Calculated properties

Q: What does r2SCAN meta-GGA give for ZrN [P6₃/mmc] (-1.5% biaxial strain in the (11-20) plane) (remark: without LO-TO splitting)?
A: The highest phonon wavenumber at q = 0 (without LO–TO splitting) is 656 1/cm.

Task: estimate the HSEsol result for Ta2O5 [Pmm2].
Answer: theoretical band gap 3.45 eV
In experiments on Ta2O5 (phase not stated), the band gap is 4.0 eV.

Task: estimate the SevenNet-l3i5 (machine-learned potential) result for Cu₂SnSiO₄ [P3̄m1].
Answer: atomic volume 12.5 Å3/atom

Task: estimate the DFT (PBEsol) result for Cd₅HgS₆ [P3m1].
Answer: electron effective mass m* 0.09 m_e

Q: What does optB86b-vdW give for FeB-type TiB?
A: The near-Fermi-level density of states (DOS, window half-width ≈ 0.2 eV) is 0.516 states/eV per atom.

Task: estimate the r²SCAN+D3(BJ) result for tungstenite (WS₂) [P6₃/mmc] (-0.75% uniaxial strain along [11-20]) (remark: doubtful).
Answer: electron effective mass m* 0.53 m_e

Task: estimate the DFT (PBE) result for FeNiSi4 [P4/mmm].
Answer: atomic volume 13.1 Å3/atom

Task: estimate the DFT (PBEsol) result for ordered Zr₀.₂₅Ti₀.₇₅O₂ [C222] (+1.5% uniaxial strain along [001]).
Answer: maximum first-shell Zr–neighbour separation r_max 2.107 Å and avg. transverse strain εT -0.637 %

Q: What does DFT (PBEsol) give for anatase-type ZrO₂ (remark: without LO-TO splitting)?
A: The highest phonon wavenumber at q = 0 (without LO–TO splitting) is 616 1/cm.
When ZrO2 (monoclinic, P21/c) is measured, the highest zone-centre phonon is 753 cm⁻¹ (powder, Raman spectroscopy).

Task: estimate the DFT (PBEsol) result for YTaO₄ [P4̄m2] (at 4.5 GPa).
Answer: atomic volume 11.0 Å3/atom
In experiments on YTaO4 (P2/c) at ambient pressure, the volume is 12.25 Å³/atom (diffraction).

Q: What does DFT (PBEsol) give for CoNi₂RuSi₄ [Pm] (at 6 GPa)?
A: The total magnetic moment per atom is 0.03 μ_B/atom.

Q: What does DFT-LDA give for 1T-HfS₂ [P3̄m1] (+2% uniaxial strain along [1-100], other dimensions held)?
A: The hole eff. mass (directional harmonic avg.) is 0.654 m_e.

Task: estimate the HSE06@PBE result for Ga₂AlAs₃ [P6₃mc].
Answer: theoretical minimum direct band gap 1.544 eV

Task: estimate the r2SCAN meta-GGA result for ordered PtGe₀.₅Si₀.₅ [Pmc2₁] (+1.5% biaxial strain in the (001) plane).
Answer: near-Fermi-level density of states (DOS, window half-width ≈ 0.2 eV) 0.236 states/eV per atom, total energy per atom referenced to zero strain 5.123 meV per atom and average in-plane normal stress (+ tensile, − compressive) 3.413 GPa

Q: What does PBE+D3(BJ) give for NaCl-type LaAs (-2.4% biaxial strain in the (001) plane)?
A: The atomic volume is 27.7 Å3/atom.
When unstrained LaAs (Fm-3m) is measured, the volume is 29.09 Å³/atom (diffraction).

Task: estimate the mBJ result for SnGe₃Si₂N₈ [Pm].
Answer: theoretical band gap 3.26 eV

Q: What does DFT (PBE) give for CuZnSn₂O₆ [R3] (on the lattice of CdZnSn2O6)?
A: The total magnetic moment per atom is 0.10 μ_B/atom.

Q: What does DFT-LDA give for InGaAl2N4 [I-4] (-2.4% uniaxial strain along [100])?
A: The c is 9.064 Å, the mass density is 5.356 g/cm³, the average nearest-neighbor distance is 1.914 Å, the minimum distance from In to its nearest neighbors is 2.109 Å, the maximum first-shell In–neighbour separation r_max is 2.109 Å and the avg. transverse strain εT is 0.911 %.

Q: What does PET-OMat-S (machine-learned potential) give for BaNb₃O₆ [R3m] (+0.5% uniaxial strain along [0001])?
A: The total energy per atom referenced to zero strain is 0.264 meV per atom and the longitudinal stress in uniaxial tension (+) or compression (−) is 1.288 GPa.

Q: What does SevenNet-l3i5+D3(BJ) (machine-learned potential) give for BaPbOS [R3m]?
A: The atomic volume is 24.5 Å3/atom.

Q: What does r2SCAN meta-GGA give for BaCaTi₂O₆ [I4̄2m]?
A: The atomic volume is 12.0 Å3/atom.

Q: What does DFT-LDA give for TaVO4 [Cmmm]?
A: The total magnetic moment per atom is 0.31 μ_B/atom.

Q: What does DFT-LDA give for wurtzite GaSb?
A: The atomic volume is 27.6 Å3/atom.

Task: estimate the SCAN result for B1 TiC.
Answer: ΔHf -1.03 eV per atom
In experiments on it, the formation enthalpy is -184.5 kJ/mol (298.15 K).

Task: estimate the revPBE+D3(BJ) result for Li2PNO2 [Cmc21] (+1% biaxial strain in the (010) plane).
Answer: atomic volume 9.5 Å3/atom

Task: estimate the EAM (force field) result for hcp Mg [P63/mmc] (+2% biaxial strain in the (0001) plane).
Answer: total energy per atom referenced to zero strain 5.052 meV per atom and average in-plane normal stress (+ tensile, − compressive) 1.740 GPa

Q: What does DFT-LDA give for CrNbO₄ [I4̄m2] (+3% biaxial strain in the (001) plane, other dimensions held)?
A: The total magnetic moment per atom is 0.49 μ_B/atom.

Task: estimate the MACE-MPA-0+D3(BJ) (machine-learned potential) result for In₂Al₂PBi₃ [Pmm2].
Answer: VRH shear modulus G 14.06 GPa, Young's modulus (Voigt–Reuss–Hill average) 38.52 GPa, Poisson's ratio from the Hill-averaged bulk and shear moduli 0.370, polycrystalline longitudinal elastic wave velocity vl 3.291 km s⁻¹, S-wave velocity of the polycrystalline material 1.496 km s⁻¹ and θD from elastic constants 159.7 K

Task: estimate the PBE+D3(BJ) result for ZrCl₄ [P2/c] (+1.5% shear strain between [010] and [001]).
Answer: average nearest-neighbor distance 2.395 Å, minimum distance from Zr to its nearest neighbors 2.325 Å and maximum first-shell Zr–neighbour separation r_max 2.684 Å

Task: estimate the DFT-LDA result for Hf₂ZrNb₃N₆ [P3m1].
Answer: ΔHf -1.82 eV per atom

Q: What does HSE06 hybrid DFT give for HgFeAl₄Se₈ [F4̄3m]?
A: The theoretical band gap is 1.96 eV.

Task: estimate the optB88-vdW result for CaMgCd₂Cl₈ [P2/m] (+2.25% shear strain between [010] and [100]).
Answer: theoretical band gap 3.74 eV